Compound & Symmetry & System & measured & Method & Remark & Result \\
\hline
NbCrPt$_{6}$ & P$\bar{6}$m2 & - & - & r2SCAN & - & crystal density 17.84 g/cc; unit cell dimension c 4.560 angstrom; mean Nb-site bond distance (CN = 12) 2.786 angstrom \\
MgCd$_{3}$Se$_{4}$ & C2/m & uniaxial strain ε = +3% along [100] & - & r2SCAN & - & volume per atom 22.7 Å³/atom \\
Ir3Cu & I4/mmm & - & - & PBEsol & - & volume per atom 13.5 Å³/atom \\
Ca2Rh & Pnma & - & - & HSE06 & without LO-TO splitting & ω$_{max}$(Γ) 225 cm⁻¹ \\
Cu$_{2}$AlGaO$_{4}$ & P$\bar{6}$m2 & - & CuAl0.5Ga0.5O2 (alloy, R-3m): band gap = 2.84 eV (optical absorption) & DD-r2SCANH & - & theoretical band-gap energy 3.24 eV \\
GeSn$_{2}$Se$_{2}$Te & Fmm2 & - & - & PET-OMat-S (machine-learned potential) & - & highest phonon frequency at q = 0 for the cell used in the calculation 127.7 cm⁻¹ \\
C4H6AuF6N2P & Pa-3 & -1% uniaxial strain along [110] & unstrained C4H6AuF6N2P (Pa-3): volume = 11.80 Å³/atom (90 K, diffraction) & rVV10 & - & volume per atom 11.4 Å³/atom \\
Si$_{6}$H$_{18}$F$_{2}$N$_{2}$Pd & C2/m & - & - & rVV10 & - & theoretical lowest direct bandgap 1.993 eV \\
SrPd$_{2}$Si$_{2}$ & P4/nmm & - & - & PBEsol & - & elastic stiffness constant C$_{33}$ 154.0 GPa; elastic stiffness constant C$_{44}$ 55.12 GPa; polycrystalline Poisson's ratio ν (Hill average) 0.333; polycrystalline longitudinal elastic wave velocity v$_{l}$ 4.952 km s⁻¹; S-wave velocity of the polycrystalline material 2.479 km s⁻¹; elastic Debye temperature θ$_{D}$ 315.6 K \\
Ag2CdSiS2Se2 & C2 & -0.8% biaxial strain in the (001) plane & - & HSE06 & - & volume per atom 23.9 Å³/atom \\
V2TaGe6 & C222 & - & - & r2SCAN & - & E$_{f}$ -0.14 eV per atom \\
CaZn$_{5}$O$_{6}$ & P3m1 & - & - & BLYP & - & E$_{f}$ -1.82 eV per atom \\
Ca$_{2}$PI & P3m1 & - & - & PET-OMat-S+D3(BJ) (machine-learned potential) & - & elastic stiffness constant C$_{11}$ 59.66 GPa; elastic stiffness constant C$_{12}$ 19.95 GPa; elastic stiffness constant C$_{13}$ 21.44 GPa; elastic stiffness constant C$_{33}$ 71.65 GPa; elastic stiffness constant C$_{44}$ -7.02 GPa \\
chromium(II) sulfide (CrS) & P6$_{3}$/mmc & - & - & PBEsol+DMFT & not the ground state & largest persistent d-electron local moment in the paramagnet 2.853 μB; largest instantaneous d-shell magnetic moment 3.220 μB \\
Hf2Ni4ZnGa & P-31m & - & - & PET-OMat-S (machine-learned potential) & - & E$_{f}$ -0.52 eV per atom \\
Au4CuZnGa2 & P4/mmm & - & - & r2SCAN & - & volume per atom 15.8 Å³/atom \\
BaZrN$_{2}$ & R$\bar{3}$m & - & - & RPA@r2SCAN & - & E$_{f}$ -1.24 eV per atom \\
Ni$_{6}$CuAgAl$_{4}$ & I4/mmm & - & - & HSEsol & - & DOS near E$_{F}$ (about ±0.4 eV) 0.317 states/eV per atom \\
Pt$_{2}$Cu$_{7}$ & P$\bar{3}$1m & - & - & SevenNet-l3i5 (machine-learned potential) & - & elastic stiffness constant C$_{44}$ 45.72 GPa; polycrystalline Poisson's ratio ν (Hill average) 0.375; polycrystalline longitudinal elastic wave velocity v$_{l}$ 4.653 km s⁻¹; S-wave velocity of the polycrystalline material 2.080 km s⁻¹; elastic Debye temperature θ$_{D}$ 298.8 K \\
Mo$_{3}$Sb & Pm$\bar{3}$n & - & - & HSE06 & - & theoretical band-gap energy 0.00 eV \\
CaNi$_{3}$Si$_{2}$ & P6/mmm & +1% biaxial strain parallel to (10$\bar{1}$0) & - & r2SCAN & - & DOS near E$_{F}$ (about ±0.2 eV) 0.602 states/eV per atom; E(ε) − E(0) 2.236 meV/atom; avg. in-plane stress (+ = tension) 2.775 GPa \\
ZrSnSSe$_{3}$ & - & 2D slab & - & HSE06 & - & theoretical band-gap energy 0.59 eV \\
Pt2AgCu3 & P4/mmm & - & - & HSE06 & without LO-TO splitting & ω$_{max}$(Γ) 222 cm⁻¹ \\
Ba$_{3}$ZnAs$_{2}$O & P4/mmm & at 0.5 GPa & - & PBEsol & - & volume per atom 31.7 Å³/atom \\